Simulation summary

Calculations on the lanthanum iridium boride LaIr3B2 (space group No. 191) with r2SCAN yield a volume of 13.9 Å3/atom. When it is measured, the volume is 13.82 Å³/atom (diffraction). With PBEsol+DMFT at 600 K with a fixed double counting, paramagnetic, we obtain for the sodium manganese arsenide NaMn2As2 (space group No. 139) (double counting: fixed, kelvin: 600) an energy gap from paramagnetic DMFT of 0.0 eV, a maximum single-axis long-lived local moment of the paramagnetic phase from DMFT of 3.3 μB and a largest instantaneous local magnetic moment along one axis from DMFT of 3.55 μB. Calculations on disilicon dinitride oxide (space group No. 62) with r2SCAN yield a magnetization M of 0.00 μB/atom. With r2SCAN, we obtain for NbLi3SiN4 (space group No. 82) a computed minimum direct energy gap of 3.40 eV.